formula & symmetry & experimental value & method & result \\
\hline
Ba7Ti2Nb4O21 & R-3m & - & DFT-HSE06 & calculated least direct gap 4.03 eV \\
SrSiO3 & Pm-3m, cubic & SrSiO3 (monoclinic, C2/c): density 3.65 g/cm³ & DFT-HSE06 & calculated least direct gap 5.53 eV; density 5.59 g/cm³; energy above competing phases 310 meV/atom \\
SbSe2 & C2/m, monoclinic & - & HSE06+D3 & calculated least direct gap 1.05 eV; calculated band gap with spin-orbit coupling 0.95 eV; density 6.17 g/cm³; energy above competing phases -1 meV/atom \\
CaMg2As2 & P-3m1, trigonal & - & r2SCAN+rVV10 & calculated least direct gap 2.35 eV \\
BaAg2MnV2O8 & P-3, trigonal & - & HSE06+D3 & calculated least direct gap 3.56 eV; density 5.58 g/cm³; energy above competing phases 18 meV/atom \\
wurtz-kesterite Li2ZnSnSe4 & - & band gap 2.0 eV (monoclinic) & DFT-HSE06 & calculated least direct gap 2.60 eV \\
Rb2ZnSnTe4 & I-42m, tetragonal & - & DFT-HSE06 & calculated least direct gap 1.91 eV; calculated band gap with spin-orbit coupling 1.33 eV; density 4.93 g/cm³; energy above competing phases 5 meV/atom \\
Wadsley–Roth Nb9VO25 & - & - & DFT-HSE06 & calculated least direct gap 3.74 eV; calculated band gap with spin-orbit coupling 3.54 eV \\
ordered ZnTe0.5Se0.5 & I-42d, tetragonal & ZnTe0.5Se0.5 (alloy, F-43m): band gap 2.12 eV, band gap 2.3 eV & DFT-HSE06 & calculated least direct gap 2.29 eV; calculated band gap with spin-orbit coupling 2.08 eV \\
Ca2ZrO4 & P4_122, tetragonal & - & DFT-HSE06 & calculated least direct gap 5.84 eV; density 3.77 g/cm³; energy above competing phases 17 meV/atom \\
La5AlSi2O13 & Pm & - & DFT-HSE06 & calculated least direct gap 6.15 eV; calculated band gap with spin-orbit coupling 6.11 eV \\
monoclinic BaMo2TeO9 & - & - & DFT-HSE06 & calculated least direct gap 4.11 eV; calculated band gap with spin-orbit coupling 4.01 eV \\
Cu2BeSiTe4 & I-4, tetragonal & - & DFT-HSE06 & calculated least direct gap 1.67 eV \\
Ca4TiN4 & P-1, triclinic & - & DFT-HSE06 & calculated least direct gap 2.63 eV \\
Sb2S3 & P21/c & Sb2S3 (Pnma): smallest direct gap 1.72 eV (single crystal, optical absorption); Sb2S3 (orthorhombic): band gap 1.7 eV (0 K, approximate) & DFT-HSE06 & calculated least direct gap 2.28 eV; calculated band gap with spin-orbit coupling 2.19 eV \\
La3SbO7 & Cmcm, orthorhombic & - & DFT-HSE06 & calculated least direct gap 5.05 eV; calculated band gap with spin-orbit coupling 4.71 eV; density 6.56 g/cm³; energy above competing phases -60 meV/atom \\
BiCdS2Cl & Pnma, orthorhombic & - & DFT-HSE06 & calculated least direct gap 2.82 eV; calculated band gap with spin-orbit coupling 2.26 eV \\
ordered Cd0.2Zn0.8S & P3m1, trigonal & Cd0.2Zn0.8S (alloy, F-43m): band gap 3.25 eV (film, 190 nm, optical absorption) & DFT-HSE06 & calculated least direct gap 2.58 eV; calculated band gap with spin-orbit coupling 2.56 eV \\
AgHg2GaS4 & I-42m, tetragonal & - & DFT-HSE06 & calculated least direct gap 1.22 eV \\
ordered ZnTe0.2Se0.8 & I-4m2, tetragonal & - & DFT-HSE06 & calculated least direct gap 2.11 eV; calculated band gap with spin-orbit coupling 1.88 eV \\
CrVO4-type InPO4 & - & band gap 4.5 eV (orthorhombic) & DFT-HSE06 & calculated least direct gap 4.76 eV; calculated band gap with spin-orbit coupling 4.47 eV \\
CdIn2S4 & Fd-3m, cubic & smallest direct gap 2.62 eV (300 K, absorption), band gap 2.3 eV (spinel) & DFT-HSE06 & calculated least direct gap 2.34 eV; calculated band gap with spin-orbit coupling 2.21 eV \\
ordered PbTe0.5Se0.5 & R-3m, rhombohedral & PbTe0.5Se0.5 (alloy, Fm-3m): band gap 0.3 eV (300 K, optical gap) & DFT-r2SCAN & calculated least direct gap 0.89 eV \\
CaHgO2 & R-3m, rhombohedral & - & DFT-HSE06 & calculated least direct gap 4.21 eV; calculated band gap with spin-orbit coupling 3.70 eV \\